formula	symmetry	system	experimental value	theory	remark	result
orthorhombic ordered SrSi<sub>1.5</sub>Ge<sub>0.5</sub>	Pmm2	-	-	DFT (PBEsol)	-	electron-phonon coupling constant λ 0.962; mean free path l<sub>e</sub> of conduction electrons at 300 K 3.956 nm
trigonal YHf<sub>2</sub>N<sub>3</sub>	P-3m1	-2% axial strain in the [0001] direction	-	DFT (LDA)	-	D(E) averaged from about 0.2 eV below to about 0.2 eV above E<sub>F</sub> 0.254 states/eV per atom
trigonal MgCd<sub>2</sub>Se<sub>3</sub>	P-3m1	-	-	PET-OMAD-S (machine-learned potential)	without LO-TO splitting	highest optical phonon frequency at Γ 251 cm^-1
MoIrGe	F-43m	-	-	PBEsol+SOC	-	formation energy per atom -0.12 eV per atom
hexagonal CoB	P-6m2	-	-	hybrid DFT (HSE06)	-	D(E) averaged from about 0.2 eV below to about 0.2 eV above E<sub>F</sub> 0.170 states/eV per atom; mean Fermi velocity ⟨v<sub>F</sub>⟩ 3.373 10⁵ m/s
CH3Cl	Cmc21	at 3 GPa	-	optB88-vdW	-	V/N 9.7 Å³/atom
orthorhombic NiAg<sub>3</sub>	Pmmm	-	-	EAM (force field)	doubtful: it relaxed to a cell whose proportions differ from the given one's by over 8%	wavenumber of the lowest-lying optical phonon at the Brillouin zone centre (negative if imaginary) 77.64 cm^-1
orthorhombic Cu<sub>2</sub>PbSeTe<sub>2</sub>	Cmc2<sub>1</sub>	-	-	hybrid DFT (HSE06)	-	computed VBM–CBM gap 0.00 eV
tetragonal ScZrIn<sub>6</sub>	P4/mmm	-	-	DFT (PBEsol)	-	wavenumber of the lowest-lying optical phonon at the Brillouin zone centre (negative if imaginary) 67.84 cm^-1; basal-plane ρ<sub>e</sub>-ph at 300 K 18.11 μΩ-cm; c-axis electron-phonon resistivity at 300 K 15.00 μΩ-cm; electron-phonon coupling constant λ 0.356; mean free path l<sub>e</sub> of conduction electrons at 300 K 10.08 nm
rhombohedral BaCa<sub>2</sub>SeO<sub>6</sub>	R-3	-	-	DFT (PBEsol)	-	elastic modulus C<sub>44</sub> 40.56 GPa; Γ-point frequency of the computational cell's topmost phonon branch 670.3 cm^-1; Ba<sub>3</sub>SeO<sub>6</sub>–Ca<sub>3</sub>SeO<sub>6</sub> mixing energy (R-3 endmembers as reference) 94.22 meV/atom; Poisson's ratio from the Hill-averaged bulk and shear moduli 0.308; aggregate compressional wave velocity V<sub>P</sub> 5.906 km/s; transverse acoustic velocity v<sub>T</sub> in polycrystalline form 3.112 km/s
tetragonal Ta<sub>4</sub>MoC<sub>4</sub>	I4/m	-	-	hybrid DFT (HSE06)	-	V/N 11.8 Å³/atom
triclinic CaVBr<sub>5</sub>Cl	P1	-	-	DFT (r2SCAN)	-	net magnetic moment μ 0.12 μB/atom
InGa5P3Sb3	P3m1	at 3 GPa	-	PET-MAD-S 1.6+D3(BJ) (machine-learned potential)	without LO-TO splitting	highest optical phonon frequency at Γ 387 cm^-1
cubic TiPtZnIn	F-43m	at the lattice parameters of TiNiZnIn	-	DFT (r2SCAN)	without LO-TO splitting	highest optical phonon frequency at Γ 231 cm^-1
monoclinic SrPbTi<sub>2</sub>SnO<sub>8</sub>	Cm	-	-	DFT (r2SCAN)	-	computed minimum direct energy gap 2.571 eV
fluorite-type LuH<sub>2</sub>	Fm-3m	+4.5% shear deformation between [001] and [110]	unstrained LuH2 (Fm-3m): highest zone-centre phonon 1200 cm⁻¹ (powder, Raman spectroscopy)	DFT (PBEsol)	without LO-TO splitting	highest optical phonon frequency at Γ 1217 cm^-1
monoclinic MgBi<sub>2</sub>F<sub>8</sub>	C2/m	-	-	r2SCAN+D3(BJ)	-	mean Bi–neighbor distance (4 nearest neighbors) 2.256 Å
monoclinic PbCdBr<sub>2</sub>I<sub>2</sub>	C2/m	+1.12% shear deformation between [010] and [001]	-	DFT (LDA)	-	computed VBM–CBM gap 2.22 eV
monoclinic C<sub>2</sub>H<sub>3</sub>HgClN	P2<sub>1</sub>/m	-	-	DFT (r2SCAN)	-	computed VBM–CBM gap 0.00 eV
tetragonal Fe<sub>8</sub>Al	I4/mmm	-	-	DFT (PBEsol)	without LO-TO splitting	highest optical phonon frequency at Γ 364 cm^-1
monoclinic Cd<sub>3</sub>SSe<sub>2</sub>	Cc	-	-	MACE-MPA-0 (machine-learned potential)	-	formation energy per atom -0.64 eV per atom
orthorhombic-II HfO<sub>2</sub>	-	biaxially strained by +1.2% in the (001) plane	unstrained HfO2 (phase not stated): electronic permittivity 4 (from refractive index squared), refractive index 2.08 (at 480 nm)	DFT (r2SCAN)	-	wavenumber of the lowest-lying optical phonon at the Brillouin zone centre (negative if imaginary) 82.19 cm^-1; mean electronic dielectric constant ε<sub>∞</sub> 5.325; n<sub>∞</sub> (orientational average) 2.308
cubic ordered Hg<sub>0.25</sub>Cd<sub>0.75</sub>Se	P-43m	-	-	Stillinger-Weber (force field)	without LO-TO splitting	highest optical phonon frequency at Γ 252 cm^-1
orthorhombic ordered In<sub>0.25</sub>Al<sub>0.75</sub>As<sub>0.25</sub>P<sub>0.75</sub>	Amm2	-	-	DFT (r2SCAN)	without LO-TO splitting	highest optical phonon frequency at Γ 416 cm^-1
Sc2MoAl2Ga	C2/m	-	-	PBEsol+DMFT	-	max. long-lived d moment (PM state) 0.182 μB; highest instantaneous on-site magnetic moment of the d electrons 1.791 μB; quasiparticle mass renormalisation 1.052
P	Amm2	+2% biaxial strain in the (001) plane	unstrained P (Cmce): volume 19.03 Å³/atom (293 K, diffraction)	rev-vdW-DF2	-	V/N 21.4 Å³/atom
monoclinic Cr<sub>2</sub>Ta<sub>2</sub>C<sub>3</sub>	C2/m	-	-	PBEsol+DMFT	-	max. long-lived d moment (PM state) 0.219 μB; highest instantaneous on-site magnetic moment of the d electrons 1.892 μB; quasiparticle mass renormalisation 1.201
orthorhombic VW<sub>2</sub>NbC<sub>4</sub>	Cmmm	-	-	hybrid DFT (HSE06)	-	D(E) averaged from about 0.2 eV below to about 0.2 eV above E<sub>F</sub> 0.381 states/eV per atom
TaNi2Ga	Fm-3m	-	volume 13.05 Å³/atom (diffraction)	DFT (LDA)	-	V/N 12.5 Å³/atom
monoclinic TiPtSSe<sub>3</sub>	Pm	-	-	optB88-vdW	-	wavenumber of the lowest-lying optical phonon at the Brillouin zone centre (negative if imaginary) 87.81 cm^-1
triclinic RbCdYBr<sub>3</sub>Cl<sub>3</sub>	P1	-	-	r2SCAN-L	-	electron effective mass m* 0.70 m₀
hexagonal LaRuGe	P6<sub>3</sub>/mmc	-	-	hybrid DFT (HSE06)	-	computed VBM–CBM gap 0.00 eV